DFT results

At the r²SCAN level, titanium cadmium nitride (Ti4Cd5N3) [P-3m1, trigonal] shows an E_f of -1.00 eV atom⁻¹.

According to r²SCAN, Pr4H [Pm-3m] has an E_f of -0.20 eV atom⁻¹.

At the r2SCAN+rVV10 level, Hf2Cd intermetallic [I4/mmm, tetragonal] shows an E_f of -0.10 eV atom⁻¹.

According to r²SCAN, cubic perovskite cesium calcium chloride [Pm-3m, cubic] has an E_f of -2.62 eV atom⁻¹.

At the PBEsol level, ScSBr [F-43m, cubic] shows an E_f of -1.81 eV atom⁻¹.

According to PBEsol, PdPtZn2 [P4/mmm] has an E_f of -0.58 eV atom⁻¹.

According to r²SCAN, Rh7Ir2Au [P4/mmm] has an E_f of 0.02 eV atom⁻¹.

According to r²SCAN, barium platinum hydride (Ba2Pt2H) [Pmmn, orthorhombic] has an E_f of -0.68 eV atom⁻¹.

According to r²SCAN, cesium lithium fluoride (CsLi2F3) [P4/mmm, tetragonal] has an E_f of -3.01 eV atom⁻¹.

At the PBE level, L12 Ni3Ge shows an E_f of -0.28 eV atom⁻¹. In experiments on it, the formation enthalpy is -117 kJ/mol.

At the r2SCAN+rVV10 level, RbCoO2 [R-3m] shows an E_f of -1.34 eV atom⁻¹.

According to r²SCAN, LiGaO2 [I41/amd] has an E_f of -2.15 eV atom⁻¹.

According to vdW-DF3-opt2, As4XeKrO6 [P1, triclinic] has an E_f of -1.09 eV atom⁻¹.

At the r²SCAN level, CaPdAl2 intermetallic [Cmcm, orthorhombic] shows an E_f of -0.70 eV atom⁻¹.

At the r²SCAN level, lanthanum ruthenium silicide (LaRuSi) [P4/nmm, tetragonal] shows an E_f of -0.85 eV atom⁻¹.

According to BEEF-vdW, LuCuGa3 intermetallic [I4mm, tetragonal] has an E_f of -0.35 eV atom⁻¹.

At the r2SCAN+rVV10 level, Sr4LiN2I3 [R-3m, rhombohedral] shows an E_f of -1.35 eV atom⁻¹.

According to PBE, 1T-cobalt disulfide has an E_f of -0.30 eV atom⁻¹. Experimentally, CoS2 (Pa-3) has a formation enthalpy of -153 kJ/mol.

According to r²SCAN, neptunium rhodium silicide (NpRh2Si2) [I4/mmm, tetragonal] has an E_f of -1.04 eV atom⁻¹.

At the r2SCAN+D4 level, SiTe (silicon monotelluride) [R3m, rhombohedral] shows an E_f of 0.24 eV atom⁻¹.

At the vdW-DF-cx level, lithium palladium chloride (Li2PdCl6) [P-31m, trigonal] shows an E_f of -1.21 eV atom⁻¹.

According to PBE, BaCa2Au3 [Cmcm] has an E_f of -0.75 eV atom⁻¹.

According to r2SCAN+rVV10, Ga5Ge3Te4 [Pmn21, orthorhombic] has an E_f of -0.25 eV atom⁻¹.

At the r²SCAN level, nickel rhodium arsenide (NiRh3As2) [P-4m2, tetragonal] shows an E_f of -0.41 eV atom⁻¹.